First-principles data

formula, symmetry, system, theory, volume [Å³/atom], observed
wurtzite SZn, P63mc, -, DFT (r2SCAN), 19.6, volume 19.81 Å³/atom (diffraction)
Au4Bi2Na, R-3m, -, MACE-MPA-0 (machine-learned potential), 23.1, -
WMoN2, P63/mmc, +3% uniaxial strain along [1-100], MACE-MPA-0 (machine-learned potential), 10.0, -
Bi2Sr2Zn, Ibam, -1.2% uniaxial strain along [001], SevenNet-l3i5 (machine-learned potential), 34.7, -